Computed values

- In1 Ir1 O4 (space group P2/c, #13): r²SCAN average volume per atom 12 Å³/atom
- Ir4 Ru1 W5 (space group P4/mmm, #123): r²SCAN average volume per atom 15 Å³/atom
- C4 Hf1 Mo2 N2 Ti3 (space group C2, #5): r²SCAN average volume per atom 10 Å³/atom
- Ba2RhAuN (space group P4/mmm): GGA-PBEsol average volume per atom 24 Å³/atom
- Cu3 Fe2 Ge6 Mn1 (space group C2/m, #12): GGA-PBEsol average volume per atom 14 Å³/atom
- Ba1 Se6 Ta2 (space group C2/m, #12): r²SCAN average volume per atom 31 Å³/atom
- Mo1 O12 Sc4 W1 (space group Amm2, #38): GGA-PBEsol average volume per atom 12 Å³/atom
- Cu2 Hg1 S4 Sb1 (space group Fmm2, #42): r²SCAN average volume per atom 22 Å³/atom
- Ge1 Se10 Sn4 (space group C2/m, #12): LDA average volume per atom 24 Å³/atom
- Ba3As2Bi (space group P-62m): GGA-PBEsol average volume per atom 38 Å³/atom
- 2H-WS₂ (space group P6₃/mmc, #194): rev-vdW-DF2 average volume per atom 18 Å³/atom [measured: volume = 17.68 Å³/atom (diffraction)]
- Bi2 Ni1 Pd1 Zr2 (space group Pmm2, #25): rev-vdW-DF2 average volume per atom 23 Å³/atom
- B1 Ge2 Mn6 (space group P6̄2m, #189): r²SCAN average volume per atom 13 Å³/atom
- Ba1 F6 Mo1 (space group R3̄m, #166): r²SCAN average volume per atom 15 Å³/atom
- SrLa4Mg (space group P4/mmm): r²SCAN average volume per atom 38 Å³/atom
- Ba2 O9 Pb1 Zr3 (space group C2, #5): SevenNet-l3i5 (machine-learned potential) average volume per atom 15 Å³/atom
- Co2 Fe3 Ni1 (space group P4mm, #99): PET-OMat-S (machine-learned potential) average volume per atom 11 Å³/atom
- InAlBP3 (space group Cm): PET-OMat-S (machine-learned potential) average volume per atom 19 Å³/atom
- Ag1 Ge2 Ir1 (space group Pmn2₁, #31): GGA-PBEsol average volume per atom 16 Å³/atom
- Hg1 Te4 Zn3 (space group Cm, #8): r²SCAN average volume per atom 30 Å³/atom
- Ag1 Cu1 Hg1 Sn1 Te4 (space group C2, #5): r²SCAN average volume per atom 32 Å³/atom
- Hg1 Mg6 S2 Te8 Zn3 (space group Cm, #8): r²SCAN average volume per atom 30 Å³/atom
- In2 Ir2 Sr1 (space group I4/mmm, #139): GGA-PBEsol average volume per atom 22 Å³/atom
- Au3 Cu1 (space group Cmmm, #65): HISS average volume per atom 16 Å³/atom [measured: Au3 Cu1 (Pm-3m): volume = 15.76 Å³/atom (diffraction)]
- Pd1 S1 Se1 (space group P2₁3, #198): GGA-PBEsol average volume per atom 18 Å³/atom
- Pt1 Se1 Te1 (space group C2/m, #12): GGA-PBEsol average volume per atom 23 Å³/atom
- Mg12 S10 Se1 Te1 (space group C2, #5): r²SCAN average volume per atom 24 Å³/atom
- RhPtCu2 (space group R3m): GGA-PBEsol average volume per atom 13 Å³/atom
- Al1 Se1 Zr3 (space group Cmcm, #63): r²SCAN+SOC average volume per atom 22 Å³/atom
- Na2InGaSe4 (space group I-4): r²SCAN average volume per atom 28 Å³/atom
- γ-Ag₂WO₄: SCAN+rVV10 average volume per atom 14 Å³/atom
- Mg2 Ni1 O4 Zn1 (space group Cmmm, #65): GGA-PBEsol (remark: not the ground state) average volume per atom 9 Å³/atom